Calculated properties

Formula & Space group & System & Theory & Calculated minimum direct band gap [eV] & experimental value \\
\hline
tetragonal ordered Mg$_{0.5}$Zn$_{0.5}$O & #123 & - & LDA & 3.212 & Mg0.5Zn0.5O (alloy, P63mc): band gap = 4.5 eV (film) \\
Al2Ga2P3As & Pm & at 1 GPa & GLLB-SC & 2.269 & - \\
orthorhombic ZnSiO$_3$ & #44 & biaxial ε$_∥$ = +1.2%, (100) plane & PBEsol & 2.236 & - \\
Al2NP & Cm & - & HSE06 & 1.421 & - \\
Cu2ZnSnSSe3 & Cm & +3% biaxial strain in the (001) plane & HSE06 & 0.547 & Cu2ZnSn(S0.25Se0.75)4 (alloy, kesterite, I-4): optical gap = 1.1 eV (film, solar cell absorber, S/(S+Se) ratio by EDS, external quantum efficiency) \\
rhombohedral ordered AgTa$_{0.5}$Nb$_{0.5}$O$_3$ & #146 & - & PBE & 1.762 & - \\
tetragonal Sc$_2$Se$_2$Te & #119 & with the lattice vectors of Y$_2$Se$_2$Te & PBEsol & 0.456 & - \\
monoclinic Cd$_2$ZnCl$_6$ & #12 & biaxial ε$_∥$ = +0.8%, (010) plane & LDA & 3.747 & - \\
cubic CdSe & #216 & - & HSE06@PBE & 1.379 & band gap = 1.7 eV (zincblende, 300 K) \\
wurtzite GeC & P63mc & at 1.5 GPa & HSE06@PBE & 4.028 & - \\
monoclinic YGaAl$_4$N$_6$ & #8 & with the lattice vectors of ScGaAl$_4$N$_6$ & HSE06 & 4.587 & - \\
tetragonal CdSn$_3$O$_4$ & #99 & - & PBE+D3(BJ) & 1.193 & - \\
rhombohedral ordered LaGa$_{0.5}$In$_{0.5}$O$_3$ & #148 & - & TPSS & 3.879 & - \\
monoclinic ordered In$_{0.75}$Ga$_{0.25}$N & #6 & - & HSE06 & 1.072 & - \\
cubic ordered Zn$_{0.25}$Cd$_{0.75}$Te & #215 & - & HSE03 & 1.716 & - \\
α-B & #166 & ε = +3% along [1$\bar{1}$00], all other strain components zero & PBEsol & 1.972 & B (amorphous): smallest direct gap = 1.38 eV (film, from spectral dependence of imaginary permittivity, optical constants) \\
tetragonal YIn$_4$N$_5$ & #87 & biaxial ε$_∥$ = +1.5%, (001) plane & PBEsol & 0.616 & - \\
cubic GaP & - & - & PBE & 1.577 & smallest direct gap = 2.8 eV (zincblende, Γ15v to Γ1c) \\
orthorhombic GeZrO$_3$ & #62 & - & HSE06@PBE & 3.490 & - \\
trigonal S & #154 & - & PBEsol & 2.178 & - \\
tetragonal BaTiO$_3$ & #99 & uniaxial [001] strain of -0.5% & GW (G0W0 from LDA) & 3.903 & unstrained BaTiO3 (tetragonal, P4mm): smallest direct gap = 3.05 eV (single crystal, 298 K, from k^2 extrapolation, optical absorption edge) \\
cubic perovskite PbSnO$_3$ & - & - & r²SCANh & 4.133 & PbSnO3 (Fd-3m): band gap = 2.8 eV (powder, UV-vis diffuse reflectance) \\
Se & P3121 & -2% biaxial strain in the (0001) plane & vdW-DF2 & 0.559 & unstrained Se (P3221): smallest direct gap = 1.95 eV (at an unstated temperature) \\
GaAl2N3 & P-3m1 & +2.4% biaxial strain in the (10-10) plane & LDA & 3.425 & GaAl2N3 (alloy, P63mc): band gap = 4.87 eV (film, optical transmittance and reflectance) \\